Compound & Space group & System & lab value & Method & Result \\
\hline
Cd$_{3}$O$_{2}$Se & P$\bar{3}$m1 & - & - & DFT-r2SCAN & density of states within about 0.2 eV of the Fermi level 0.115 states/eV per atom \\
CaGa2P2 & P63/mmc & at 3 GPa & - & WC & volume 20 Å³/atom \\
AsMgNa & P4/nmm & biaxially strained by -2.25% in the (001) plane & unstrained AsMgNa (P4/nmm): volume 23.26 Å³/atom (diffraction) & PET-OMAD-S (machine-learned potential) & volume 22 Å³/atom \\
tetragonal SrTiO3 & I4/mcm & - & a = 5.507, c = 7.796 Å (50 K); SrTiO3 (Pm-3m): density 5.11 g/cm³ (theoretical full density) & DFT-PBE & density 5.003 g/cm³; mean distance to the nearest neighbour 2.111 Å; lattice constant a 5.555 Å; lattice constant c 7.893 Å; mean distance from the Ti site to its 6 nearest neighbours 1.972 Å \\